Simulation summary

Crystal; Space group; Theory; Net magnetic moment [μB per atom]; measured
Fe(N2H5)2(SO4)2; P-1; r2SCAN+U+rVV10; 0.00; -
Y10Si6B; P-31m; r²SCAN; 0.03; -
RbMnInI4; P21/m; r2SCAN+U+rVV10; 0.00; -
MgMnV5O12; P1; r2SCAN+U; 0.53; -
Mn2Pd3Au2; C2/m; r²SCAN; 0.00; -
VCr3Ni12; P4/mmm; r²SCAN; 0.48; -
LaCo3P2; C2/m; r²SCAN; 0.04; -
C15 GdPt2; -; r²SCAN; 2.38; net moment 2.33 μB/atom (roughly, by magnetic measurements)
Y6IrSn2; P-62m; r²SCAN; 0.19; -
C2H6CoO6; P21/c; r2SCAN+U+rVV10; 0.00; -
KGdCoO3; Cmcm; r2SCAN+U; 0.67; -
CoIr2; Cm; r²SCAN; 0.92; -
U3O7F; Amm2; r2SCAN+U; 0.00; -
AgGa2Se4; I-4; r2SCAN+rVV10; 0.09; -
K5Co2O4; P-1; r²SCAN; 0.00; -
Ba2GaGe; Amm2; r²SCAN; 0.15; -
Sr2Co2As2N; C2/m; r²SCAN; 0.00; -
Ba2UTaS6; R-3m; r2SCAN+rVV10; 0.00; -
C30H28Co2N6O10; P-1; r2SCAN+rVV10; 0.00; -
GdNb2N4; Cmcm; r²SCAN; 0.99; -
FeCo2Ir; P4/mmm; r²SCAN; 1.98; -
Bi3O2(PO4)2; P-1; r²SCAN; 0.07; -
Li4Co3OF11; P1; r2SCAN+U; 0.21; -
Y3TeO7; Cmcm; r²SCAN; 0.00; -
Ca8GaGe2; C2/m; r²SCAN; 0.06; -
CoPaO4; P4/nbm; r2SCAN+U; 0.00; -
Ca3Pa2PuAs6; C2/m; r2SCAN+rVV10; 0.49; -
Zr6Pd5Pt; P-1; r²SCAN; 0.00; -
Cs2(O2)(OH); Fmmm; r²SCAN; 0.00; -
Li4Mn(BO3)2; Pnnm; r2SCAN+U; 0.00; -
C12H12CoN8O2; P21/c; r2SCAN+rVV10; 0.00; -
Nb8V2W; C2/m; r²SCAN; 0.00; -